Computed values

Crystal & Space group & Case & Theory & Remark & Result & expt. \\
\hline
Pd2MnSn & Fm-3m & - & OFR2 & - & volume 16 Å³/atom & volume 16.25 Å³/atom (diffraction) \\
CsCl-type CsI & Pm-3m & on the r2SCAN+rVV10 structure & CAM-B3LYP & - & theoretical band gap 7.7 eV & band gap 6.4 eV \\
Ga$_{4}$Mn & Im$\bar{3}$m & - & vdW-DF-cx & in its own antiferromagnetic order & net moment 0.0 μB/atom & - \\
Sm2O3 & C2/m & on the r2SCAN structure & r2SCAN with independent particles and HSE06's gap, where absorption reaches 1 per μm & by direct transitions alone, 0.32 eV above the indirect gap; 4f levels left out & theoretical optical gap 5.58 eV & Sm2O3 (B-form, C2/m): optical gap 5.04 eV (film, 298 K, UV absorption edge) \\
rhombohedral elemental bismuth & R$\bar{3}$m & - & r2SCAN0 & - & Debye temperature 129 K & Debye temperature 119 K (0 K) \\
brownmillerite-type dicalcium ferrite & - & - & RPBE & - & volume 13 Å³/atom & volume 12.46 Å³/atom (300 K, diffraction) \\
sodium octaborate & P2$_{1}$/c & - & hybrid DFT (HSE06) & - & volume 11 Å³/atom & volume 10.60 Å³/atom (diffraction) \\
L10 RhTi & - & - & MS2 & - & longitudinal speed of sound 5.85 km/s; transverse speed of sound 2.69 km/s; Debye temperature 368 K & RhTi (phase not stated): Debye temperature 383 K (calorimetric) \\
inverse spinel cupric ferrite & Imma & - & PBE0 & - & lattice constant a 5.804 Å; lattice constant b 5.759 Å; lattice constant c 8.827 Å & - \\
Pb2Nb2O3(SeO3)4 & C2/c & - & DFT (r2SCAN) & - & energy of formation -1.6 eV/atom & - \\
rock-salt potassium iodide & - & - & PBEsol, at 300 K with vibrations, on the crystal relaxed again in that & - & volume 45 Å³/atom & volume 43.78 Å³/atom (diffraction) \\
β-MgMoO4 & C2/m & - & HSEsol & - & theoretical least direct gap 5.42 eV & band gap 4.97 eV (single crystal, optical absorption edge) \\
hexagonal Laves phase CaMg$_{2}$ & - & - & revPBE+D3 & - & energy of formation -0.1 eV/atom & formation enthalpy -42 kJ/mol (C14 Laves) \\
F$_{2}$S$_{3}$SnSr$_{2}$ & Pnma & on the r2SCAN structure & G₀W₀@r2SCAN & - & theoretical least direct gap 3.97 eV & - \\
half-Heusler HfNiSn & F-43m & - & RPBE & - & volume 20 Å³/atom & volume 18.77 Å³/atom (diffraction) \\
rock-salt lead monoselenide & - & - & rev-vdW-DF2 & - & volume 29 Å³/atom & volume 28.45 Å³/atom (120 K, diffraction) \\
Cs$_{2}$HgSe$_{2}$ & Pbam & - & rev-vdW-DF2 & - & volume 40 Å³/atom & volume 39.83 Å³/atom (100 K, diffraction) \\
2H-tungsten(IV) selenide & - & - & vdW-DF3-opt2 & without LO-TO splitting & top optical phonon 301 cm-1 & highest zone-centre phonon 310 cm⁻¹ (resonant Raman scattering) \\
rubidium hexafluorozirconate & P$\bar{3}$m1 & - & optB86b-vdW & - & lattice constant a 6.121 Å; lattice constant c 4.775 Å & a = 6.16, c = 4.82 Å (X-ray diffraction) \\
bismuth tellurium chloride & P6$_{3}$mc & - & B3LYP & - & energy of formation -0.6 eV/atom & formation enthalpy -165 kJ/mol (give or take 0.023, at 298 K, from vapour pressures) \\
chalcopyrite copper indium ditelluride & - & - & revPBE+D3 & - & elastic constant C33 65.9 GPa; elastic constant C44 27.0 GPa; elastic constant C66 27.6 GPa & - \\
cobalt triphosphide skutterudite & - & - & BEEF-vdW & - & isotropic shear modulus 114 GPa; isotropic Young's modulus 269 GPa; isotropic Poisson's ratio 0.179; elastic constant C11 300 GPa; elastic constant C12 59.4 GPa; elastic constant C13 59.4 GPa & - \\
orthorhombic YFO & - & on the r2SCAN+U structure & B3LYP & - & theoretical band gap 3.5 eV & band gap 2.58 eV \\
BFe$_{2}$O$_{12}$P$_{3}$ & P6$_{3}$/m & - & rVV10 & in its own antiferromagnetic order & net moment 0.0 μB/atom & - \\
bismuth selenide iodide & Pnma & - & DFT (PBE) & it relaxed far from the starting structure & volume 38 Å³/atom & volume 32.34 Å³/atom (293 K, diffraction) \\
Pd2In3 & P-3m1 & - & DFT (PBE) & - & lattice constant a 4.621 Å; lattice constant c 5.591 Å & a = 4.537, c = 5.508 Å \\
EuBiW2O9 & Pnma & - & RPBE & - & volume 15 Å³/atom & volume 13.99 Å³/atom (293 K, diffraction) \\
ZnAs2 & P21/c & - & r2SCAN+rVV10 & - & volume 23 Å³/atom & volume 23.29 Å³/atom (diffraction) \\
Bi7O5F11 & C2 & on the r2SCAN structure & HSE06 with spin-orbit coupling & - & theoretical band gap 4.7 eV & band gap 4.05 eV (UV-vis diffuse reflectance) \\
A15 trivanadium silicide & - & - & r2SCAN0 & - & volume 13 Å³/atom & volume 13.15 Å³/atom (diffraction) \\
LuPd3 & Pm-3m & - & optB86b-vdW & - & volume 17 Å³/atom & volume 16.35 Å³/atom (diffraction) \\
Cs$_{2}$MgSe$_{8}$Sn$_{3}$ & P2$_{1}$2$_{1}$2$_{1}$ & - & vdW-DF3-opt2 & - & volume 33 Å³/atom & volume 33.29 Å³/atom (293 K, diffraction) \\